Ga4MgPt3Y2 (No. 115) | r2SCAN meta-GGA | incompressibility 117 GPa
FNiSb (No. 31) | r2SCAN meta-GGA | nickel 3d density of states at the Fermi energy per eV per nickel atom 0.31 | antimony 5s density of states at the Fermi energy per eV per antimony atom 0.031 | antimony 5p density of states at the Fermi energy per eV per antimony atom 0.26 | fluorine 2p density of states at the Fermi energy per eV per fluorine atom 0.021
Au2NiPd8 (No. 2) | r2SCAN meta-GGA | ρλ along the worst axis 13.3 ×10⁻¹⁶ Ω m² | spin polarization of the current 41 %
Pt2ScY (No. 11) | r2SCAN meta-GGA | elastic constant C11 191 GPa | elastic constant C12 93.8 GPa | elastic constant C13 89.0 GPa | elastic constant C22 184 GPa | elastic constant C23 107 GPa | elastic constant C33 124 GPa
ordered Y3BiTe0.5Se1.5 (No. 12) | r2SCAN+rVV10 | ΔEf -1.65 eV/atom
B3GeNi10 (No. 225) | r2SCAN meta-GGA | mean Bader atomic volume of nickel 10.3 Å³ | mean Bader atomic volume of germanium 13.2 Å³ | mean Bader atomic volume of boron 7.2 Å³
SrMnO3 (strontium manganite) (No. 12) | HSE06 hybrid DFT | calculated smallest direct band-gap energy Eg,dir 3.96 eV [measured: SrMnO3 (4H hexagonal perovskite, P63/mmc): band gap = 2.5 eV (film, UV-Vis transmission)]
AgAl4Si3Sr2 (No. 115) | r2SCAN meta-GGA | ΔEf -0.26 eV/atom